We ran WC on trigonal MgAl2CGe (P3m1) (at p = 6 GPa) and found that its DOS within ~0.2 eV of EF is 0.160 states/eV per atom. We ran MACE-MPA-0 (machine-learned potential) on monoclinic Hf2N2O (P2_1/m) and found that its volume is 12.5 Å³ per atom. We ran DFT (r2SCAN) on a sheet of NbSeI2 (remark: doubtful) and found that its orientationally averaged effective hole mass (harmonic average) is 5.259 m₀. In the lab, PbS (NaCl type, Fm-3m) shows a band gap of 0.42 eV. When hexagonal lead sulfide (PbS) (P6_3/mmc) is calculated with PBE0, the calculated bandgap energy is 2.74 eV. When rock-salt SnAs (Fm-3m) is calculated with PBEsol+SOC, the DOS within ~0.2 eV of EF is 0.323 states/eV per atom and the ⟨vF⟩ is 14.64 10⁵ m/s. When trigonal lithium calcium vanadium fluoride (LiCaVF6) (P-31c) (in the LiCaInF6 lattice) is calculated with PBE+U, the magnetization M is 0.22 μB per atom. When tetragonal Ta-Ru-Al compound TaRu2Al (P4/mmm) is calculated with SevenNet-l3i5 (machine-learned potential), the volume is 15.2 Å³ per atom. We ran DFT-PBEsol on tetragonal indium yttrium aluminum nitride (InYAl2N4) (P-42m) and found that its electron band mass is 0.22 m₀. We ran DFT-PBEsol on trigonal BaGaGeH (P3m1) (remark: doubtful) and found that its mean distance to the closest neighbouring atom is 2.138 Å and its mean distance between the Ga site and its first-shell neighbors is 1.731 Å. We ran DFT-PBEsol on orthorhombic tungsten molybdenum oxide (W2MoO9) (Cmmm) (biaxially strained by +3.6% in the (001) plane) and found that its volume is 16.1 Å³ per atom. We ran MACE-MPA-0 (machine-learned potential) on PbZnAsI (Pmm2) and found that its minimum optical phonon frequency ω_min at the Γ point (imaginary modes negative) is 34.41 cm⁻¹. We ran DFT-PBE on rhombohedral Ge9Si (R3m) (biaxially strained by +1.5% in the (10-10) plane) and found that its strain along the (10-10) plane normal is -0.697 %. We ran PBEsol+D3(BJ) on a 2D sheet of HgGeSe3 (remark: doubtful) and found that its electron work function is 5.82 eV. When InAs (F-43m) is measured, the volume is 27.79 Å³/atom (diffraction). We ran DFT-PBE on wurtzite InAs (P6_3mc) and found that its volume is 29.9 Å³ per atom. In the lab, CsBr (Pm-3m) shows a bulk modulus of 16.7 GPa. We ran DFT (r2SCAN) on CsCl-type CsBr (Pm-3m) and found that its bulk elastic modulus is 16 GPa. We ran DFT-PBEsol on rhombohedral tantalum niobium carbide (TaNbC2) (R-3m) (uniaxial [0001] strain of +2.25%) (remark: without LO-TO splitting) and found that its ω_max(Γ) is 658 cm⁻¹. When a 2D sheet of SnGeSe2 (under an in-plane biaxial strain of +1%) is calculated with revTPSS, the calculated minimum vertical band gap is 1.109 eV. We ran DFT-PBE on HgZnS2 (P3m1) (+0.8% uniaxial strain along [0001]) (remark: without LO-TO splitting) and found that its ω_max(Γ) is 303 cm⁻¹. Experiment gives Si (Fd-3m) a highest zone-centre phonon of 521 cm⁻¹ (at room temperature, by Raman spectroscopy). We ran DFT (r2SCAN) on Si (remark: without LO-TO splitting) and found that its ω_max(Γ) is 518 cm⁻¹. We ran DFT (r2SCAN) on tetragonal niobium tungsten oxide (NbWO4) (I-4m2) and found that its E_form is -2.35 eV per atom. When trigonal HfZr2CN2 (P3m1) is calculated with DFT (r2SCAN), the volume is 12.2 Å³ per atom. When B2 WMo (Pm-3m) (started as P4/mmm) is calculated with EAM (force field), the volume is 15.9 Å³ per atom. When trigonal indium gallium selenide (InGa3Se4) (P3m1) is calculated with GW (G0W0@PBE), the calculated bandgap energy is 1.49 eV. We ran DFT-PBEsol on orthorhombic lead hafnium titanium oxide (Pb2HfTiO6) (Amm2) and found that its E_form is -2.53 eV per atom.